compound; symmetry; system; method; remark; result; expt.
GaTlSeTe; R3m; 2D sheet, 3 layers; PBE+D3(BJ); -; cleaving energy 0.33 J m-2; -
InScMgC2; P-4m2; -; PBE; -; mean atomic volume 16.4 Å^3/atom; -
Mo3VTe8; Pm; -; r2SCAN+D3(BJ); -; mean atomic volume 24.9 Å^3/atom; -
CdZnO2; P-4m2; -; HSE06; -; calculated energy band gap 1.45 eV; -
Mo2TiWTe8; Cm; As substitutional on Te (site 2 of 4), 1 in 16; r2SCAN; -; electronic DOS in a window of about ±0.4 eV centered on the Fermi energy 0.358 states/eV per atom; -
Ba2TiNbO6; P4/mmm; neutral H interstitial, 30-atom cell; PBEsol; -; electronic DOS in a window of about ±0.4 eV centered on the Fermi energy 0.227 states/eV per atom; -
RbSn2AsBr2; P-6m2; Te substituting for Br, 1 in 8; PBEsol; doubtful; substitutional energy 1.46 eV; -
carbon (C); R-3m; 2D sheet, 4 layers; LAK; -; calculated energy band gap 0.00 eV; C (graphene, P6/mmm): band gap = 0.0 eV (monolayer)
Sn2PbO3; Pmmn; 2D sheet, 1 layer; rev-vdW-DF2; -; cleaving energy 0.41 J m-2; -
Ga2SiTe; P3m1; (11-20) slab, 6.2 Å film; HSE06+D3(BJ); -; ionization potential 5.33 eV; -
PdCo; R-3m; (10-10) slab, 5.4 Å film; PBE; -; "electronic DOS in a window of about ±0.2 eV centered on the Fermi energy 1.207 states/eV per atom; spin polarization near E_F -74.66 %; highest spin magnetic moment among all atomic sites 2.003 Bohr magnetons"; -
Hg2MgTe3; I-4m2; (100) slab, 4.6 Å film; r2SCAN; -; E_surf 0.19 J m-2; -
LiHg3; P63/mmc; (0001) surface, 7.1 Å film; SevenNet-l3i5 (machine-learned potential); -; E_surf 0.18 J m-2; -
GaAl3Sc2; R-3m; -; PBEsol; -; "electronic DOS in a window of about ±0.4 eV centered on the Fermi energy 0.526 states/eV per atom; Γ-point frequency of the computational cell's topmost phonon branch 460.1 cm-1; excess enthalpy over a mechanical mixture of Fd-3m ScAl2 and Fd-3m ScGa2 -16.49 meV atom⁻¹"; -
Zn5S4Se; Cm; -; PET-OMAD-S (machine-learned potential); -; K_0 73 GPa; -
monoclinic AlGaO3; C2/m; -; PBEsol; -; formation energy per atom -2.47 eV/atom; -
LaIrSi3; I4mm; -; PBE; -; "cell parameter a 4.300 Å; lattice parameter c 9.892 Å; mass density 7.544 g/cm^3; mean nearest-neighbour (NN) spacing 2.550 Å; minimum interatomic distance 2.393 Å"; a = 4.278, c = 9.831 Å (BaNiSn3-type tetragonal, 300 K, powder neutron diffraction)
Cu2STe; P4mm; 2D sheet, 2 layers; PBE+D3; -; cleaving energy 0.81 J m-2; -
TiBe3; C2/m; neutral missing Ti atom (16-fold site), 36-atom cell, Be-rich; PBEsol; -; formation energy 2.13 eV; -
Zr3CN2; Immm; -; rev-vdW-DF2; doubtful: it includes the strain energy of another functional's geometry; formation energy per atom -1.73 eV/atom; -
AlGa2P2As; P3m1; (11-20) slab, 3.9 Å film; PBEsol; -; calculated energy band gap 1.80 eV; -
Al2PAs; R3m; neutral Al vacancy (next to 1 As and 3 P), 28-atom cell, from the pure elements; r2SCAN; -; formation energy 5.21 eV; -
3R-gallium selenide; -; 2D sheet, 1 layer; r2SCAN+rVV10; -; ionization potential 6.15 eV; GaSe (phase not stated): ionisation energy = 5.4 eV
mercury telluride (HgTe); -; film with its surfaces parallel to the (110) planes, about 7 Å thick, with Se for the outermost Te; LDA; -; electron affinity 5.11 eV; -